{"formula": "tetragonal ordered Ga₀.₂₅Al₀.₇₅N", "sg": "No. 121", "case": "(110)-oriented surface", "xc": "r²SCAN", "surface energy per unit area [J/m²]": 2.41}
{"formula": "rhombohedral BeK₄P₂", "sg": "No. 166", "xc": "r²SCAN", "calculated band gap [eV]": 1.55}
{"formula": "almandine (Al₂Fe₃Si₃O₁₂)", "xc": "r²SCAN", "largest local moment [Bohr magnetons]": 3.53, "magnetisation μ_0M [T]": 0.24, "ferromagnetic stabilization energy relative to the lowest competing magnetic order [meV per magnetic atom]": -4}
{"formula": "X2-scandium oxyorthosilicate", "sg": "No. 15", "xc": "r²SCAN", "V/N [Å³/atom]": 11.7}
{"formula": "rhombohedral YSI", "sg": "No. 160", "case": "(101̄7)-oriented surface", "xc": "r2SCAN+rVV10", "remark": "may be polar", "surface energy per unit area [J/m²]": 0.48}
{"formula": "NdB3N4", "sg": "P-62c", "xc": "r²SCAN", "elastic shear modulus [GPa]": 168, "elastic modulus [GPa]": 413}
{"formula": "rhombohedral W₂CsO₆", "sg": "No. 160", "case": "spin polarisation off", "xc": "r²SCAN", "V/N [Å³/atom]": 15.3}
{"formula": "orthorhombic strontium metatantalate (SrTa₂O₆)", "sg": "No. 41", "xc": "HSE06, of the electrons alone, at long wavelengths", "birefringence Δn": 0.065, "refractive index": 1.931}
{"formula": "trigonal Sn₄InNi₃Sb", "sg": "No. 156", "case": "(0001)-oriented surface", "xc": "r²SCAN", "hydrogen adsorption energy calculated with the r²SCAN functional [eV]": 0.05, "*CO adsorption energy ΔE from r2SCAN [eV]": -0.34, "r2SCAN adsorption energy of H relative to that of CO [eV]": 0.39}
{"formula": "Pb2Mn2O7", "sg": "Fd-3m", "xc": "r²SCAN", "calculated band gap [eV]": 0.00}
{"formula": "rhombohedral V₂Ta₂TiC₃", "sg": "No. 166", "xc": "a learned potential, on a structure that the potential relaxed and DFT didn't", "MLIP-relaxed volume (no DFT relaxation) [Å³/atom]": 11.78, "formation energy from a machine-learning potential on its own relaxed structure without DFT relaxation [eV per atom]": -0.646, "MLIP energy above competing phases (MLIP-relaxed structure, no DFT relaxation) [meV/atom]": 51}
{"formula": "HfNb2C3", "sg": "P63/mmc", "xc": "r²SCAN", "total magnetic moment per atom [Bohr magnetons per atom]": 0.00}
{"formula": "CuI", "sg": "P-3m1", "xc": "r²SCAN", "V/N [Å³/atom]": 27.7, "measured": "CuI (F-43m): volume = 29.08 Å³/atom (diffraction)"}
{"formula": "monoclinic SnCa₄S₅", "sg": "No. 12", "case": "(201)-oriented surface", "xc": "r²SCAN", "surface energy per unit area [J/m²]": 0.45}
{"formula": "tetragonal copper(I) sulfide (Cu₂S)", "sg": "No. 96", "xc": "r²SCAN", "V/N [Å³/atom]": 14.6, "measured": "volume = 15.02 Å³/atom (diffraction)"}
{"formula": "Ca3BiI3", "sg": "P21/m", "xc": "r2SCAN+rVV10", "bulk elastic modulus [GPa]": 21}